Calculated properties

r2SCAN meta-GGA predicts that tetragonal Nb5Te4 in I4/m has a bulk modulus of 82 GPa.

r2SCAN+rVV10 predicts that Rb2Zn5As4 in Cmcm has a bulk modulus of 54 GPa.

r2SCAN meta-GGA gives orthorhombic K2SiN2 in Ibam a bulk modulus of 47 GPa.

r2SCAN+U gives monoclinic Ni7FeTa16O48 in C2/m a bulk modulus of 210 GPa.

r2SCAN meta-GGA gives Ti3SiN in Cmcm a bulk modulus of 189 GPa.

r2SCAN meta-GGA predicts that cubic TaNb in Pm-3m has a bulk modulus of 189 GPa.

In experiments on Os2B3 (P63/mmc), the bulk modulus is 402 GPa (295 K, energy-dispersive XRD in a Paris-Edinburgh cell to 5.4 GPa). r2SCAN meta-GGA predicts that hexagonal Os2B3 in P63/mmc has a bulk modulus of 356 GPa.

DFT (PBEsol) gives Y2Si3O3N4 in P-421m a bulk modulus of 165 GPa.

r2SCAN meta-GGA gives HfMoNi6 in Pmm2 a bulk modulus of 224 GPa.

r2SCAN+rVV10 gives Sc5O2 in C2/c a bulk modulus of 104 GPa.

r2SCAN meta-GGA gives rhombohedral Cs2K7 in R-3m a bulk modulus of 3 GPa.

r2SCAN meta-GGA predicts that hexagonal TaRu7 in P-6m2 has a bulk modulus of 313 GPa.

r2SCAN+rVV10 predicts that BaLaTe4 in C2/m has a bulk modulus of 37 GPa.

r2SCAN meta-GGA gives orthorhombic SnGeO4 in Cmmm a bulk modulus of 229 GPa.

r2SCAN meta-GGA predicts that AgCuZnSnSe4 in I-4 has a bulk modulus of 59 GPa.

r2SCAN meta-GGA predicts that orthorhombic V10Ge3Si3 in Fmm2 has a bulk modulus of 156 GPa.

r2SCAN+rVV10 predicts that InTe2Se in P21/c has a bulk modulus of 23 GPa.

r2SCAN+rVV10 gives orthorhombic Ac3In11 in Immm a bulk modulus of 55 GPa.

r2SCAN meta-GGA gives orthorhombic Li3VO4 in Pmn21 a bulk modulus of 70 GPa.

r2SCAN meta-GGA gives tetragonal PrFeGe3 in I4mm a bulk modulus of 87 GPa.

r2SCAN+U gives monoclinic Ba3SrCr4(PO4)8 in C2/m a bulk modulus of 75 GPa.

r2SCAN meta-GGA gives Cs2CaBr4 in I4/mmm a bulk modulus of 16 GPa.

r2SCAN meta-GGA gives hexagonal Mg3Pt in P63/mmc a bulk modulus of 77 GPa.

r2SCAN meta-GGA predicts that tetragonal Sc4AsS3 in I4/mmm has a bulk modulus of 101 GPa.